DFT results

| Compound | Symmetry | Functional | Calculated band gap E<sub>g</sub> [eV] | observed |
|---|---|---|---|---|
| AsCdP | I2<sub>1</sub>2<sub>1</sub>2<sub>1</sub> | SCAN | 0.7 | - |
| SrGa2Te4 | Cccm | r²SCAN+SOC | 0.6 | SrGa2Te4 (I4/mcm): band gap 0.93 eV (powder, 295 K, diffuse reflectance) |